Compound  Symmetry  Case  Theory  Remark  V/N [A^3/atom]  measured
rhombohedral ordered SnS₀.₂₅Se₀.₅Te₀.₂₅  No. 160  -  PET-MAD-S 1.6 (machine-learned potential)  -  28.4  -
orthorhombic AgAuCaSr  No. 38  -  GGA-PBEsol  -  27.2  -
orthorhombic KTe₃V  No. 20  -  r²SCAN  -  31.6  -
monoclinic ordered Cd₀.₅Zn₀.₅Te  No. 8  -  r²SCAN  -  31.7  -
hexagonal Ni₂TeY₂  No. 187  -  PET-OMat-S (machine-learned potential)  -  22.3  -
Au2In2BiSb  P-4m2  +2% biaxial strain in the (001) plane  GGA-PBEsol  -  25.6  -
tetragonal As₂NiSrTi  No. 119  -  r2SCAN+rVV10  -  20.0  -
Nb4WC2N3  P-6m2  -  GGA-PBEsol  -  10.7  -
cubic palladium monogermanide (PdGe)  No. 198  -  MS-PBEl  doubtful: the cell isn't fully relaxed  15.5  PdGe (Pnma): volume = 15.75 Å³/atom (diffraction)
LaAgGa6  P4/mmm  -  r²SCAN  -  19.8  -
L10 IrNb  -  -  PET-OMAD-S (machine-learned potential)  -  15.6  volume = 15.65 Å³/atom (diffraction)
hexagonal GeTa  No. 187  -  r²SCAN  -  16.8  -
ScInGa2N4  Cm  -  GGA-PBEsol  -  10.7  -
monoclinic Hg₆SSe₄Te  No. 8  -  Stillinger-Weber (force field)  -  28.5  -
Rb4SSe  P4/mmm  +0.5% biaxial strain in the (001) plane  PET-MAD-S 1.6+D3(BJ) (machine-learned potential)  -  40.2  -
RbK2LaCl6  R3  +3% uniaxial strain along [0001]  PET-MAD-S 1.6 (machine-learned potential)  -  36.5  -